Simulation summary

## NbSi3C2Ge2 [P3m1, No. 156], external pressure of 6 GPa
GFN1-xTB (tight binding) results
N(E) within ~0.2 eV of EF: 0.643 states/eV per atom

## CsCl-type AlRu
GGA-PBE results
N(E) within ~0.2 eV of EF: 0.821 states/eV per atom
average vF: 5.394 10⁵ m/s
Hill shear modulus: 107.8 GPa
VRH-averaged elastic modulus E: 275.0 GPa
c11: 320.8 GPa
c12: 146.7 GPa
observed: shear modulus 106 GPa (polycrystal, experimental column of Table 8), Young's modulus 267 GPa

## CuInBi [I4mm, No. 107], at the lattice parameters of CuInSn
r²SCAN+rVV10 results
remark: doubtful
N(E) within ~0.2 eV of EF: 0.387 states/eV per atom
average vF: 9.779 10⁵ m/s

## TiSnAs2Se2 [Imm2, No. 44], at the lattice parameters of TiSnAs2Te2
r²SCAN+rVV10 results
N(E) within ~0.2 eV of EF: 0.738 states/eV per atom

## Fe3Rh3AsP2 [Pm], +2.25% uniaxial strain along [010]
GGA-PBEsol results
N(E) within ~0.2 eV of EF: 0.708 states/eV per atom
near-EF spin polarization: -75.66 %
maximum spin magnetic moment on a single atom: 2.420 μB

## η-AuSn4 [Ccce, No. 68], -0.75% biaxial strain parallel to (001)
GGA-PBE results
N(E) within ~0.2 eV of EF: 0.426 states/eV per atom
average in-plane normal stress (+ tensile, − compressive): -0.560 GPa

## copper gallium oxide [R3m, No. 160]
PW91 results
N(E) within ~0.2 eV of EF: 0.379 states/eV per atom
average vF: 1.689 10⁵ m/s

## MgCdZn2O4 [P4mm, No. 99], at the lattice parameters of MgCdSn2O4
rev-vdW-DF2 results
N(E) within ~0.2 eV of EF: 0.105 states/eV per atom

## MnCo3 [P-6m2, No. 187]
GGA-PBE results
N(E) within ~0.2 eV of EF: 1.354 states/eV per atom
average vF: 2.640 10⁵ m/s
near-EF spin polarization: -20.91 %
maximum spin magnetic moment on a single atom: 1.620 μB
orientationally averaged unscreened plasma frequency: 5.641 eV
intraband plasma frequency ωp (E ∥ ab): 6.093 eV
observed: Co0.75Mn0.25 (alloy, Fm-3m): ordered moment 0.6 μB (for Co, average moment)

## ordered Si1.5Ge0.5C [I-4m2, No. 119], -1.5% biaxial strain parallel to (001)
vdW-DF-cx results
N(E) within ~0.2 eV of EF: 0.202 states/eV per atom

## CoNiCu2 [Pmm2], +1.5% uniaxial strain along [001], other dimensions held
r²SCAN results
N(E) within ~0.2 eV of EF: 0.686 states/eV per atom
average vF: 3.643 10⁵ m/s
near-EF spin polarization: -49.73 %
maximum spin magnetic moment on a single atom: 1.986 μB

## zirconium ditelluride [P-3m1, No. 164], at the lattice parameters of IrTe2
optB88-vdW results
N(E) within ~0.2 eV of EF: 0.404 states/eV per atom
average vF: 4.625 10⁵ m/s